At the DFT-LDA level, Li4Ta3NbO12 [R3] (remark: doubtful) shows a CBM effective mass of 1.10 m_e. According to DFT (PBE), orthorhombic GeHfTe4(110) [No. 36] (thickness t = 3.8 Å) has an average nearest-neighbour interatomic distance of 2.695 Å, a film thickness measured between the outermost atomic centers of 4.435 Å and a minimum interatomic distance of 2.622 Å. According to optB88-vdW, a (11-20) film of CoPt (about 8 Å thick ({110} on the underlying cubic axes), with Fe for the outermost Co) has a DOS near EF (about ±0.2 eV) of 1.127 states/eV per atom, a spin polarisation in the vicinity of the Fermi level of -60.38 % and a maximum atom-resolved spin moment of 3.188 μB. According to DFT (PBEsol), cubic cesium silver antimony chloride has a lattice constant a of 10.57 Å, a crystallographic density Dx of 3.987 g/cm3, an average nearest-neighbour interatomic distance of 2.859 Å and an average distance d_avg from Cs to the 12 nearest atoms of 3.736 Å. Experiment gives Cs2AgSbCl6 (Fm-3m) a = 10.664 Å (213 K, diffraction). According to DFT (PBEsol), orthorhombic Al2InP3 [No. 44] has a theoretical E_gap of 1.42 eV. According to RPBE, the (110) surface of B2 FeRh [Pm-3m] (10.5 Å film) has a net magnetization of 2.13 Bohr magnetons per atom. According to PBE+D3, orthorhombic ordered AlP0.6As0.4(100) [No. 44] (thickness t = 3.9 Å) has an EA of 3.89 eV. According to DFT (PBE), the (100) surface of HfZrSi4 [Pmma] (7.3 Å film) has a DOS near EF (about ±0.2 eV) of 0.412 states/eV per atom.